Simulation summary

crystal & symmetry & case & method & remark & result & measured \\
\hline
anhydrite (CaSO4) & Cmcm & -1.6% biaxial strain in the (001) plane & PET-OMat-S (machine-learned potential) & - & cell volume per atom 12.9 A^3/atom & unstrained CaSO4 (Cmcm): volume 12.73 Å³/atom (diffraction) \\
Nb10FeBi4Sb & I422 & - & GGA-PBE & - & net spin moment 0.16 μB/atom & - \\
LaScFe4 & F-43m & +3% uniaxial strain along [001] & RPBE & - & theoretical E_g 0.00 eV & - \\
TiTaNbMo3 & Cmm2 & - & GGA-PBEsol & - & cell volume per atom 16.1 A^3/atom & - \\
vacancy-ordered double perovskite Rb2SnBr6 & - & at 3 GPa & LAK & - & cell volume per atom 30.4 A^3/atom & - \\
Sn2GeTe6 & - & nanosheet & PET-OMat-S (machine-learned potential) & - & average two-dimensional elastic modulus E_2D 16.97 N/m & - \\
CuMnOS & Pm & - & GGA-PBEsol & - & net spin moment 0.00 μB/atom & - \\
CoBC & P-6m2 & - & PET-OMat-S (machine-learned potential) & - & cell volume per atom 7.7 A^3/atom & - \\
La2PbSnO6 & R-3 & - & GGA-PBE & - & C13 37.46 GPa; C33 114.3 GPa; C44 33.00 GPa; ν_VRH 0.296; polycrystalline longitudinal sound velocity 4.452 km s⁻¹; shear sound speed (polycrystalline) 2.395 km s⁻¹ & - \\
beta-NaS & - & +3% biaxial strain in the (0001) plane & GGA-PBEsol & - & theoretical E_g 1.30 eV & - \\
rhombohedral NaNbO3 & R3c & - & SevenNet-0+D3(BJ) (machine-learned potential) & - & C44 34.03 GPa; ν_VRH 0.326; polycrystalline longitudinal sound velocity 6.176 km s⁻¹; shear sound speed (polycrystalline) 3.141 km s⁻¹; Debye temperature Θ_D from the average sound velocity 454.8 K & - \\
ZrVN2 & P-3m1 & - & GGA-PBEsol & - & softest optical mode frequency at q = 0 (negative if unstable) 183.8 1/cm & - \\
Cr3SiP & Pnma & - & GGA-PBE & - & largest atomic spin magnetic moment 0.860 μB & - \\
shandite (Ni3Pb2S2) & - & +1.5% biaxial strain in the (0001) plane & r²SCAN & - & ε_zz (z normal to the (0001) plane) -1.137 % & - \\
NbReS2Se2 & P-6m2 & - & DFT-LDA & doubtful: it includes the strain energy of another functional's geometry & formation energy -0.65 eV/atom & - \\
KInP2S7 & C2 & +3% biaxial strain in the (010) plane & GGA-PBEsol & - & theoretical direct gap E_g,dir 2.018 eV & - \\
V4CN3 & Cmmm & - & GGA-PBE & - & crystallographic density D_x 6.078 g/cm^3; mean nearest-neighbor separation 2.036 angstrom; length of lattice vector a 5.827 angstrom; b-axis length 8.264 angstrom; cell parameter along the c axis 2.925 angstrom; average V-site bond length (6 nearest neighbors) 2.065 angstrom & - \\
AuAg3Sn4 & P2/m & on the lattice of AuCu3Sn4 & RPBE & - & average DOS within approximately ±0.2 eV of the Fermi level 0.323 states/eV per atom & - \\
NaGaSi2O6 & C2/c & +0.75% uniaxial strain along [100] & PET-OMAD-S (machine-learned potential) & - & strain energy E_s 0.279 meV per atom; uniaxial stress (tension positive) 1.149 GPa & - \\
GeGaInTe4 & I-4m2 & - & GGA-PBEsol & - & theoretical E_g 0.00 eV & - \\
NbW2Mo3 & C2/m & +1.6% biaxial strain in the (001) plane & DFT-LDA & - & maximum first-shell bond length around molybdenum 2.766 angstrom; ε_zz (z normal to the (001) plane) -1.266 % & - \\
Na4MgMn3F12 & Cmmm & - & r²SCAN & - & net spin moment 0.25 μB/atom & - \\
CaLaAuSi3 & Amm2 & -0.75% biaxial strain in the (001) plane & r²SCAN & - & mean biaxial stress (tension positive) -1.134 GPa & - \\
Y2In3GaP6 & Pmm2 & at 4 GPa & DFT-LDA & - & cell volume per atom 19.3 A^3/atom & - \\
MgTe & Fm-3m & started as P3221 & r2SCAN+D3(BJ)-ATM & - & formation energy -1.00 eV/atom & MgTe (phase not stated): formation enthalpy -209.3 kJ/mol (298.15 K) \\
TiO2 & P6222 & - & HSEsol & - & theoretical direct gap E_g,dir 5.024 eV & TiO2 (anatase, I41/amd): smallest direct gap 3.98 eV (experiment quoted from earlier work) \\
W3SnSSe7 & P3m1 & - & DFT-LDA & - & average DOS within approximately ±0.4 eV of the Fermi level 0.169 states/eV per atom & - \\
WMoTe4 & Pmn21 & - & DFT-LDA & - & formation energy -0.21 eV/atom & - \\
GeWO5 & I4mm & at 3 GPa & GGA-PBEsol & - & cell volume per atom 15.7 A^3/atom & - \\
Ga5AlAs3Sb3 & R3 & - & GGA-PBEsol & - & cell volume per atom 25.7 A^3/atom & - \\
B20 CoSi & - & - & GGA-PBE & doubtful & C12 145.5 GPa; ν_VRH 0.274; polycrystalline longitudinal sound velocity 7.514 km s⁻¹ & C12 131.3 GPa (single crystal, 300 K) \\
MnSnH3 & Cmcm & - & PBE+D3(BJ) & - & crystallographic density D_x 6.549 g/cm^3; mean nearest-neighbor separation 1.748 angstrom; length of lattice vector a 2.997 angstrom; b-axis length 13.60 angstrom; cell parameter along the c axis 4.397 angstrom; average Mn-site bond length (4 nearest neighbors) 1.617 angstrom & - \\